First-principles data

ordered Hf0.5Ti0.5N [P4/mmm]
functional: GGA-PBE
formation enthalpy: -1.72 eV/atom

InAl2N3 [Cm]
functional: GGA-PBE
average distance from In to its 4 nearest neighbors: 2.155 angstrom

AgCsBr2 [P21/m], Te incorporated on the Br sublattice (4-fold site), 1 out of 16
functional: LAK
total magnetic moment per cell: 1 μB
maximum local spin moment: 0.282 μB

zinc-blende GaSb [F-43m]
functional: DFT-LDA
arithmetic mean of the Voigt and Reuss shear moduli: 32.37 GPa
Young's modulus (Voigt–Reuss–Hill average): 81.09 GPa
second-order elastic constant C11: 85.40 GPa
second-order elastic constant C12: 39.23 GPa
second-order elastic constant C44: 40.60 GPa
Poisson's ratio νH in the Hill approximation: 0.253
experiment: shear modulus 34.2 GPa (isotropic average of measured elastic constants), Young's modulus 85 GPa (polycrystal, 298 K), C11 88.49 GPa (zincblende, single crystal, 298 K), C12 40.4 GPa (cubic, 298 K), C44 43.2 GPa (300 K), Poisson's ratio 0.3 (sphalerite)

MgZnO2 [P3m1], neutral H interstitial, under -1.5% of biaxial strain in the (0001) plane, 36-atom cell, from the pure elements
functional: WC
remark: doubtful: it includes the strain energy of another functional's geometry
E_form: 1.66 eV

NiFe2Ru [P4/mmm]
functional: GGA-PBE
second-order elastic constant C13: 128.8 GPa
second-order elastic constant C33: 127.2 GPa
second-order elastic constant C44: 94.48 GPa
maximum local spin moment: 2.708 μB

TaTiSi4 [C2/m], (110) surface plane, film thickness 6.8 Å
functional: GGA-PBEsol
N(E) within ~0.2 eV of EF: 0.654 states/eV per atom

GeSi2 [C2/m], (001) surface plane, d_slab = 22.5 Å, hydrogen termination
functional: GGA-PBE
centre-to-centre vertical distance between the film's highest and lowest atoms other than hydrogen: 21.57 angstrom
shortest distance between non-H atoms: 2.357 angstrom

SnCSi [P3m1], (11-20) surface plane, film thickness 7.3 Å
functional: SevenNet-0 (machine-learned potential)
specific surface energy: 1.02 J m⁻²

ordered W0.5Mo0.5O3 [Pmn21], freestanding sheet, 1-layer slab
functional: r²SCAN+rVV10
remark: doubtful: it includes the strain energy of another functional's geometry
cleaving energy: 0.41 J m⁻²

Sn2GeSi5 [R3m], neutral Sn-on-Ge antisite, 32-atom cell, from the pure elements
functional: PET-OMAD-S (machine-learned potential)
E_form: 0.26 eV

tetragonal CsO2 [I4/mmm], (100) surface, 11.2 Å film
functional: r²SCAN
N(E) within ~0.2 eV of EF: 2.268 states/eV per atom

ordered Cd0.25Zn0.75O [Pm], Cu incorporated on the Zn sublattice (site 1 of 3), 1 out of 12
functional: r²SCAN
cell parameter a: 5.333 angstrom
length of lattice vector b: 3.308 angstrom
c: 5.848 angstrom
average distance from the dopant site to its 4 nearest neighbors: 1.999 angstrom
lattice volume change on a per-atom basis: -0.166 %

Ge2SiC [P3m1], (11-20) surface, 7.0 Å film
functional: r²SCAN
ionization potential (IP): 4.67 eV

SnRbCsF6 [P3m1], (11-20) surface plane, film thickness 6.2 Å
functional: GGA-PBEsol
computed minimum direct band gap: 5.423 eV

ordered Sc0.5Al0.5N [P4/mmm], (110) surface plane, film thickness 8.6 Å
functional: SCAN
computed Eg: 1.81 eV